DFT results

With vdW-DF-cx, we obtain for PdNiSi2 [P4/mmm] (remark: doubtful: it includes the strain energy of another functional's geometry) a formation energy of -0.30 eV/atom.
With SevenNet-l3i5 (machine-learned potential), we obtain for Co2In3 [P-3m1] a volume of 18.2 Å³/atom.
With DFT (PBEsol), we obtain for CaGaLaMg [F-43m, no. 216] a lowest optical phonon at the zone centre (negative if imaginary) of 103.4 cm⁻¹, an electron-phonon coupling constant λ of 0.207 and an electrons' mean free path at 300 K of 10.46 nm.
Calculations on alpha-Ga2O3 [R-3c, no. 167] ((10-10) in-plane biaxial strain of -3.6%, no out-of-plane cell relaxation) with GFN1-xTB (tight binding) yield an energy relative to the unstrained cell of 29.00 meV/atom and a mean in-plane stress, positive in tension of -13.64 GPa.
With r2SCAN meta-GGA, we obtain for NbCu4 [I4/m] (remark: without LO-TO splitting) a highest zone-center phonon of 247 cm-1.
With r2SCAN meta-GGA, we obtain for SrGeF6 [Fm-3m] (+1.2% biaxial strain in the (111) plane) a static dielectric constant of 4.3.
Calculations on Fe4InTi6Zn [I4/mmm, no. 139] with r2SCAN meta-GGA yield a volume of 14.2 Å³/atom.
Calculations on La2O3 [R-3, no. 148] with PET-OMAD-S+D3(BJ) (machine-learned potential) yield a volume of 18.4 Å³/atom. Experimentally, La2O3 (Ia-3) has a volume of 18.62 Å³/atom (diffraction).
With r2SCAN meta-GGA, we obtain for F6HfLiRb [P312, no. 149] (remark: doubtful: two programs disagree under PBEsol) a formation energy of -3.68 eV/atom.
With GFN1-xTB (tight binding), we obtain for CSi7 [P-4m2, no. 115] (biaxially strained by -0.8% in the (110) plane) a density of states within about 0.2 eV of the Fermi level of 0.038 states/eV per atom, an energy relative to the unstrained cell of 1.153 meV/atom and a mean in-plane stress, positive in tension of -1.238 GPa.
With r2SCAN+rVV10, we obtain for Ge3S5Se [Cm, no. 8] a shortest distance from Se to its first shell of neighbours of 2.509 Å and a longest distance from Se to its first shell of neighbours of 2.528 Å.
Calculations on SrCdAsI [R-3m] (+2% biaxial strain in the (0001) plane, other dimensions held) with CAM-B3LYP (remark: doubtful: the k-mesh, or the interpolation on it, may be too coarse) yield a theoretical band gap of 4.11 eV.
With r2SCAN+SOC, we obtain for GeZr2 [I4/mcm, no. 140] a density of states within about 0.2 eV of the Fermi level of 0.437 states/eV per atom.
With DFT (PBEsol), we obtain for HfZrCSi [Pmn21] a bulk modulus of 73 GPa.
With DFT (PBEsol), we obtain for Pd3W [I4/mmm, no. 139] (+1% strain applied along the [110] axis) (remark: without LO-TO splitting) a highest zone-center phonon of 232 cm-1.
Calculations on AlGaNP [Pmc21, no. 26] with PET-MAD-S 1.6 (machine-learned potential) yield a shear modulus (Hill average) of 72.73 GPa, a Young's modulus (Hill average) of 182.9 GPa, a Poisson's ratio (Hill average) of 0.258, a Vickers hardness (empirical estimate) of 10.98 GPa, a longitudinal speed of sound in a polycrystal of 7.553 km/s and a transverse speed of sound in a polycrystal of 4.316 km/s.